Computed values

formula, symmetry, system, experiment, theory, atomic volume [Å3/atom]
Ag5Pb2O6, "P-31m, No. 162", -3.6% uniaxial strain along [0001], unstrained Ag5Pb2O6 (P-31m): volume 15.03 Å³/atom (diffraction), PBE, 15.8
ZrSi3O8, "P3m1, No. 156", -, -, SevenNet-l3i5 (machine-learned potential), 20.3
Sr2SnS4, "Ama2, No. 40", +2.4% biaxial strain in the (010) plane, unstrained Sr2SnS4 (Ama2): volume 26.61 Å³/atom (diffraction), PBEsol, 27.0
InFeO3, R32, +1.5% uniaxial strain along [0001], "unstrained InFeO3 (P63/mmc): volume 11.67 Å³/atom (296 K, diffraction)", PBE, 11.8
Cd3ZnTe4, Cm, -1.5% biaxial strain in the (001) plane, -, bond-order (force field), 31.8
MnFe4Pt2Ni3, Pm, +0.5% uniaxial strain along [010], -, PBE, 12.7
NaLiO, "F-43m, No. 216", -, -, PBE, 11.9
cubic SrTiO3, -, -, volume 11.91 Å³/atom (diffraction), AM05, 11.9